NaFeCl4 (P212121): theory against experiment

### Volume
| source | value | notes |
|---|---|---|
| r2SCAN+U | 26.29 Å³/atom | calculated |
| r2SCAN+rVV10 | 24.88 Å³/atom | calculated |
| r2SCAN+U+rVV10 | 25.02 Å³/atom | calculated |
| lab | 26.45 Å³/atom | diffraction |